{"formula": "(101̄0)-oriented ZrN surface", "sg": "P6₃/mmc, hexagonal", "case": "d_slab = 11.1 Å", "xc": "LDA", "work function [eV]": 3.60, "measured": "ZrN (Fm-3m): work function = 3.9 eV"}
{"formula": "CaSb₂", "sg": "Cmcm, orthorhombic", "case": "neutral O interstitial (Oᵢ), Ca-rich limit, 30-atom supercell", "xc": "r2SCAN+D4", "remark": "doubtful: it includes the strain energy of another functional's geometry", "defect formation energy [eV]": -2.85}
{"formula": "Si2GeN4", "sg": "P1", "xc": "WC", "calculated widest gap near the Fermi level [eV]": 3.778, "calculated gap between filled and empty levels [eV]": 3.778}
{"formula": "HfTi5N6", "sg": "C2/m", "case": "neutral H interstitial, 24-atom cell", "xc": "r²SCAN", "density of states within about 0.4 eV of the Fermi level [states/eV per atom]": 0.375}
{"formula": "Janus PtSSe", "sg": "P3m1", "case": "sheet, 4 layers", "xc": "rev-vdW-DF2", "cleavage energy [J/m²]": 0.56}
{"formula": "Bi₂Sb₂Se₃Te₃", "sg": "Pm, monoclinic", "xc": "PET-MAD-S 1.6+D3(BJ) (machine-learned potential)", "volume [Å³ per atom]": 30.7}
{"formula": "(010)-oriented ordered GeS₀.₅Se₀.₅ surface", "sg": "Cm, monoclinic", "case": "d_slab = 9.6 Å", "xc": "GGA-PBEsol", "mean distance to the nearest neighbour [Å]": 2.447, "distance between the film's outermost nuclei [Å]": 7.633, "shortest distance between two atoms [Å]": 2.294}
{"formula": "Ni₃CoSi₄", "sg": "R3, rhombohedral", "case": "Co-site Pt (Pt_Co), site fraction 1/4", "xc": "GGA-PBE", "density of states within about 0.4 eV of the Fermi level [states/eV per atom]": 0.358}
{"formula": "AlIn₅P₆", "sg": "Pm, monoclinic", "case": "In-site Cd (Cd_In) (site 2 of 5), site fraction 1/10", "xc": "WC", "remark": "doubtful: it includes the strain energy of another functional's geometry", "substitution energy [eV]": 0.97}
{"formula": "Ga₂Al₄NP₂As₃", "sg": "Cm, monoclinic", "xc": "LDA", "volume [Å³ per atom]": 19.1}
{"formula": "Ge2Si3C3Sn2", "sg": "P3m1", "xc": "GGA-PBEsol", "lattice constant a [Å]": 3.587, "lattice constant c [Å]": 14.91}
{"formula": "wurtzite MgO", "sg": "P63mc", "case": "(11-20) surface, 9.9 Å film", "xc": "r2SCAN+D4", "calculated band gap [eV]": 3.79, "measured": "bulk MgO (rock-salt, Fm-3m): band gap = 7.8 eV (approximate)"}
{"formula": "orthorhombic ZnGeN₂", "xc": "PET-MAD-S 1.6+D3(BJ) (machine-learned potential)", "energy of formation [eV per atom]": -0.42}
{"formula": "(112̄0)-oriented ordered In₀.₅Al₀.₅Sb surface", "sg": "R3m, rhombohedral", "case": "d_slab = 4.5 Å", "xc": "PBE0@PBE", "calculated band gap [eV]": 2.43}
{"formula": "AgPS₃", "sg": "C2/m, monoclinic", "xc": "HSE06@PBE", "calculated band gap [eV]": 2.45}
{"formula": "alpha-cristobalite SiO2", "sg": "P41212", "case": "(101) surface, 8.0 Å film", "xc": "GGA-PBE", "ionization potential [eV]": 8.57, "measured": "SiO2 (amorphous): ionisation energy = 9.4 eV"}
{"formula": "NbTaAl₂N₄O₂", "sg": "P1, triclinic", "case": "neutral N-site vacancy (V_N) (site 1 of 4), 30-atom supercell, referenced to the pure elements", "xc": "r²SCAN", "remark": "doubtful: it includes the strain energy of another functional's geometry", "defect formation energy [eV]": 4.53}
{"formula": "TiCu", "sg": "P4/mmm", "case": "(110) surface, 3.7 Å film", "xc": "LDA", "work function [eV]": 4.04}
{"formula": "TaP", "sg": "I41md", "case": "(110) surface, 7.0 Å film", "xc": "GGA-PBEsol", "work function [eV]": 4.22}
{"formula": "ZnLaPO", "sg": "P4/nmm, tetragonal", "case": "neutral Zn-site vacancy (V_Zn), biaxial ε∥ = -2.4%, (001) plane in the ordered lattice's basis, cell size 32 atoms", "xc": "GGA-PBE", "mean outward shift of the defect site's first shell of neighbours [Å]": -0.092, "largest shift of a host atom [Å]": 0.187}
{"formula": "(112̄0)-oriented Y₂C electride surface", "sg": "R3̄m, rhombohedral", "case": "d_slab = 5.4 Å", "xc": "GGA-PBE", "work function [eV]": 2.93, "measured": "Y2C (R-3m): work function = 2.9 eV (polycrystal, photoelectron spectroscopy)"}
{"formula": "2H-WSSe", "case": "2D slab, 1L nanosheet", "xc": "PBE+D3(BJ)", "remark": "doubtful", "mean electron mass [electron masses]": 0.65}
{"formula": "SnCuO₂", "sg": "P4mm, tetragonal", "case": "2D slab, 1L nanosheet", "xc": "PBE+D3(BJ)", "mean distance to the nearest neighbour [Å]": 2.024, "height between the outermost atoms [Å]": 1.559, "lattice constant a [Å]": 3.825}
{"formula": "TiSiO₄", "sg": "Cmmm, orthorhombic", "case": "neutral Si antisite on the Ti site (Si_Ti), -2% biaxial epitaxial strain on (001) (ordered-phase indexing), 24-atom simulation cell, elemental phases as reference", "xc": "PET-OMat-S+D3(BJ) (machine-learned potential)", "defect formation energy [eV]": 1.20}
{"formula": "ordered Hf₀.₅Zr₁.₅Ga", "sg": "Fmm2, orthorhombic", "xc": "r²SCAN", "calculated band gap [eV]": 0.00}
{"formula": "ordered MoSe₁.₇₅S₀.₂₅", "case": "neutral Se-site vacancy (V_Se) (site 1 of 3) in a sheet, 36-atom supercell, referenced to the pure elements", "xc": "r²SCAN", "remark": "doubtful: it includes the strain energy of another functional's geometry", "defect formation energy [eV]": 2.40}
{"formula": "NiPdSi", "sg": "P6̄2m, hexagonal", "xc": "GGA-PBEsol", "volume [Å³ per atom]": 12.3}
{"formula": "(112̄0)-oriented LaRbCl₄ surface", "sg": "R3̄m, rhombohedral", "case": "d_slab = 10.2 Å", "xc": "LDA", "remark": "doubtful: it includes the strain energy of another functional's geometry", "surface energy [J/m²]": 0.25}
{"formula": "Li2Ag2Cl3Br", "sg": "R3m", "case": "(11-20) surface, 9.5 Å film", "xc": "HSE06+D3(BJ)", "ionization potential [eV]": 7.17}
{"formula": "BiSb₃S₃Te₃", "case": "neutral S antisite on the Te site (S_Te) (site 1 of 3) in a sheet, 20-atom supercell, referenced to the pure elements", "xc": "LAK", "remark": "doubtful: it includes the strain energy of another functional's geometry", "defect formation energy [eV]": -0.38}
{"formula": "Sr4HfNb3O12", "sg": "P-1", "xc": "GGA-PBEsol", "energy of formation [eV per atom]": -3.09}
{"formula": "BiPbTi₂O₆", "sg": "R3, rhombohedral", "case": "2D slab, 1L nanosheet", "xc": "rVV10", "density of states within about 0.2 eV of the Fermi level [states/eV per atom]": 0.688}